Within MS2, HfCuGa (P6$_3$mc) is found to have a volume per atom of 15.8 Å³/atom.
Nb$_3$In$_2$C (P4$_1$32) was studied in r2SCAN, where its volume per atom equals 16.4 Å³/atom.
Within r²SCAN+U+rVV10, Ti$_3$SnO$_8$ (P2) is found to have a volume per atom of 10.6 Å³/atom.
L12 TaCo$_3$ (Pm-3m) was studied in OFR2, where its volume per atom equals 11.6 Å³/atom. In the lab, TaCo3 (Pm-3m) shows a volume of 12.36 Å³/atom (diffraction).
Within r2SCAN, YMn4P2 (P4_2/mnm, #136) is found to have a volume per atom of 14.6 Å³/atom.
Nb$_5$Ga$_3$ (I4/mcm) was studied in PBEsol, where its volume per atom equals 16.4 Å³/atom. In the lab, Nb5Ga3 (I4/mcm) shows a volume of 16.78 Å³/atom (diffraction).
MnSn(BO$_3$)$_2$ (R-3) was studied in r²SCAN+U, where its volume per atom equals 10.1 Å³/atom. In the lab, it shows a volume of 10.15 Å³/atom (diffraction).
Within r2SCAN, LiSbS$_2$ (C2/c) is found to have a volume per atom of 21.6 Å³/atom.
Mn2SbO2(AsO4) (Pnma) was studied in r²SCAN+U, where its volume per atom equals 13.9 Å³/atom.
Hf$_3$MnFe$_8$ (R3m) was studied in r2SCAN, where its volume per atom equals 14.0 Å³/atom.
Within HSE06, SrNi$_4$O$_8$ (R-3m) is found to have a volume per atom of 12.7 Å³/atom.
Within r2SCAN, FeS$_2$Cl$_5$ (P1) is found to have a volume per atom of 33.2 Å³/atom.
Cu$_3$SiO$_4$ (I-42m) was studied in r2SCAN, where its volume per atom equals 11.0 Å³/atom.
Within r2SCAN, BiTiRuO6 (P312) is found to have a volume per atom of 12.7 Å³/atom.
Pr$_2$RhB$_{10}$ (Pbam) was studied in r2SCAN, where its volume per atom equals 10.7 Å³/atom.
ZrInSn (I4$_1$/amd) was studied in r2SCAN, where its volume per atom equals 22.7 Å³/atom.
Ti$_2$ZnN (P6$_3$/mmc) was studied in PBEsol, where its volume per atom equals 12.8 Å³/atom.
D03 Fe$_3$Ga was studied in PBEsol, where its volume per atom equals 11.4 Å³/atom. Experimentally, Fe3Ga (Pm-3m) has a volume of 12.67 Å³/atom (diffraction).
Fe$_{13}$Ir$_3$ (Pm-3m) was studied in r2SCAN, where its volume per atom equals 12.4 Å³/atom.
Within r2SCAN, YCo$_3$Ni$_2$ (P6/mmm) is found to have a volume per atom of 13.6 Å³/atom.
Within r2SCAN, AsTe (Fm-3m) is found to have a volume per atom of 25.7 Å³/atom.
Within PBEsol, WC-type VN (P-6m2) is found to have a volume per atom of 8.3 Å³/atom. Measurements on VN (Fm-3m) find a volume of 8.77 Å³/atom (diffraction).
Ni$_7$GaAs$_2$ (I4/mmm) was studied in PBEsol, where its volume per atom equals 12.2 Å³/atom.
SeOF2 (Pca21) was studied in r²SCAN+rVV10, where its volume per atom equals 15.4 Å³/atom. In the lab, SeOF2 (Pca21) shows a volume of 16.44 Å³/atom (diffraction).